DD-r²SCANH gives CeCs2I6 (space group #164) a computed bandgap of 2.68 eV. r2SCAN gives CdLi4N2 (space group #12) (-2.4% biaxial strain in the (0001) plane) a threshold energy for strong absorption (10 per micrometer) of 2.184 eV, an optical reflectance for 589 nm light of 29.61 %, a refractive index at 589 nm of 3.352, a refractive index at 193 nm of 1.412 and an imaginary part of the refractive index at 193 nm of 1.180. r²SCAN+D3(BJ) predicts that 1T-Sc2CCl2 (space group #164) has a mh* (harmonic average over directions) of 1.022 m0, a modulus of rigidity (Hill average) of 30.96 GPa, a VRH Young's modulus of 76.88 GPa, a C11 of 181.9 GPa and a C12 of 44.14 GPa. r2SCAN predicts that Au2AgSn6 (space group C2/m) has a computed bandgap of 0.00 eV. PBEsol gives iodide of Millon's base (Hg2NI) a Debye temperature derived from elastic moduli of 139.7 K. HISS predicts that BaGa (space group P-1) has a computed bandgap of 0.00 eV. PBEsol predicts that TlCuTe2 (space group #115) has a C44 of 23.18 GPa, a Poisson's ratio (Hill) of 0.341, a longitudinal acoustic velocity (polycrystalline average) of 3.087 km s⁻¹, a transverse elastic wave velocity in the polycrystal of 1.516 km s⁻¹ and a Debye temperature derived from elastic moduli of 161.8 K. rVV10 gives molybdenum(VI) fluoride (MoF6) (space group #148) (on the lattice of ReF6) a computed bandgap of 3.95 eV. r²SCAN+D3(BJ) gives carbon bisulfide (CS2) (space group #64) (at 1 GPa) (remark: doubtful) a mh* (harmonic average over directions) of 0.982 m0. r2SCAN gives In4N2PAs (space group #25) (at 3 GPa) a longest N bond length in the first coordination shell of 2.225 Å and a volume strain εV of -3.081 %. LDA predicts that Al2HgNi3 (space group #123) (remark: doubtful: it includes the strain energy of another functional's geometry) has an enthalpy of formation of -0.45 eV per atom. PBEsol predicts that Ta6W (space group C2/m) (+3% biaxial strain in the (010) plane) has an atomic volume of 17.8 Å³ per atom. DD-r²SCANH gives hexasodium disilicate (Na6Si2O7) (space group #13) (+2% biaxial strain in the (001) plane) a computed minimum direct band gap of 7.537 eV. HSE06+D3 predicts that V2Se3SH2 (space group #160) has a computed bandgap of 1.57 eV. HSE06 gives orthorhombic indium(III) tungstate (-1.5% biaxial strain in the (001) plane) an atomic volume of 18.7 Å³ per atom. Experimentally, unstrained In2W3O12 (Pbcn) has a volume of 18.38 Å³/atom (diffraction). rev-vdW-DF2 gives Cr2MnO8 (space group #147) (spins parallel) a unit-cell edge length a of 5.063 Å, a length of lattice vector c of 6.599 Å, a ρ_calc of 3.253 g cm⁻³ and a mean distance to the closest neighbouring atom of 1.667 Å.